DFT results

Crystal & Symmetry & Theory & Cell volume per atom [A^3/atom] & experiment \\
\hline
T′-La2CuO4 & I4/mmm & MACE-MPA-0 (machine-learned potential) & 14.7 & La2CuO4 (Cmce): volume 13.58 Å³/atom (diffraction) \\
trigonal ordered Zn$_{0.25}$Hg$_{0.75}$S$_{0.5}$Te$_{0.5}$ & No. 156 & SevenNet-0 (machine-learned potential) & 30.1 & - \\
LiNbO3-type ZnSnO$_{3}$ & - & PET-MAD-S 1.6 (machine-learned potential) & 11.3 & - \\
Al4 As6 Ga1 In1 & C222 & PET-OMat-S (machine-learned potential) & 24.5 & - \\
Al6Ga2PAs7 & Cm & PBE & 23.2 & - \\
triclinic ordered Al$_{0.25}$In$_{0.75}$Se & No. 1 & PET-OMat-S+D3(BJ) (machine-learned potential) & 25.6 & - \\
L12 LaSn$_{3}$ & - & PET-OMAD-S (machine-learned potential) & 26.6 & volume 27.17 Å³/atom (diffraction) \\
hexagonal TaP & No. 187 & PBEsol & 15.5 & - \\
orthorhombic TaTi$_{3}$Si$_{4}$ & No. 69 & PBE & 15.0 & - \\
rhombohedral ordered ZnSe$_{0.5}$Te$_{0.5}$ & No. 160 & Stillinger-Weber (force field) & 25.6 & - \\
MgNiO2 & R-3m & MACE-MPA-0 (machine-learned potential) & 9.7 & - \\
cubic SnPb$_{3}$S$_{4}$ & No. 221 & PBEsol & 25.3 & - \\